Formula & Symmetry & Case & Functional & Remark & Result & lab value \\
\hline
Ag2CO3 & P21/m & - & r2SCAN meta-GGA & - & energy of formation -0.87 eV per atom & formation enthalpy = -505.8 kJ/mol, or -0.8737 eV/atom (powder, 298 K, standard thermochemical value) \\
monoclinic SnGe$_{3}$SSe$_{3}$ & Pm, #6 & - & r2SCAN+rVV10 & - & calculated band gap 1.06 eV & - \\
cubic cesium fluorosilicate & Fm-3m, #225 & (110) slab, 9.4 Å thick & DFT (PBEsol) & - & surface energy 0.16 J/m² & - \\
orthorhombic PbCd$_{2}$S$_{3}$ & Imm2, #44 & - & DFT (PBEsol) & - & calculated band gap 1.69 eV & - \\
CdI2-type cobalt dioxide & - & two-dimensional (2D) nanosheet, 1L & r2SCAN+D3(BJ) & - & work function 8.09 eV & - \\
orthorhombic TiPtSi$_{2}$ & Pmn2$_{1}$, #31 & (100) slab, 8.1 Å thick & DFT (PBEsol) & - & surface energy 1.31 J/m² & - \\
monoclinic In$_{2}$Ga$_{2}$BAlAs$_{6}$ & Cm, #8 & - & DFT (PBEsol) & - & volume 22.6 Å³ per atom & - \\
rhombohedral PbSnSe$_{2}$ & R-3m, #166 & - & HSEsol & doubtful: the step to a band edge, which was taken from another method's bands, may not hold here & calculated band gap 0.00 eV & - \\